SrZrO3 in C2/m
functional: SCAN+rVV10
average volume per atom: 15 Å^3/atom
expt.: SrZrO3 (Pnma): volume 13.79 Å³/atom (diffraction)

Ta2WIr in Fm-3m
functional: r2SCAN
density of states within about 0.2 eV of the Fermi energy: 0.630 states/eV per atom
mean Fermi speed: 4.784 10⁵ m/s

TaAlPt4 in F-43m
functional: HISS
density of states within about 0.2 eV of the Fermi energy: 0.324 states/eV per atom

LiCdBi in F-43m
functional: PBEsol
vL (polycrystal): 2.953 km/s
polycrystalline transverse sound velocity: 1.582 km/s
Debye temperature from elastic constants: 177.1 K

HfZrIn in P4/nmm
functional: rMS-RPBEl
average volume per atom: 23 Å^3/atom

LaScO3 in P-6m2
functional: LDA
calculated E_gap: 1.4 eV
expt.: LaScO3 (Pnma): band gap 6.0 eV (onset of optical conductivity)

Hf2MoN in Immm
functional: HSE06
density of states within about 0.2 eV of the Fermi energy: 0.532 states/eV per atom
mean Fermi speed: 3.560 10⁵ m/s

Mo6SnGe in Pm-3
functional: PET-OMAD-S (machine-learned potential)
formation energy: -0.1 eV atom⁻¹

BaPt4Cd in F-43m, biaxially strained by +2% in the (001) plane
functional: HSE06
remark: without LO-TO splitting
highest Γ-point phonon frequency: 190 cm^-1

TaNbGe2Si2 in Amm2
functional: mBEEF
average volume per atom: 15 Å^3/atom

BaSi2 in P6/mmm
functional: PBEsol
average volume per atom: 24 Å^3/atom
expt.: volume 26.87 Å³/atom (diffraction)

MgAl2Te4 in R-3m
functional: PET-OMat-S+D3(BJ) (machine-learned potential)
lowest zone-centre optic mode frequency (negative when imaginary): 29.28 cm^-1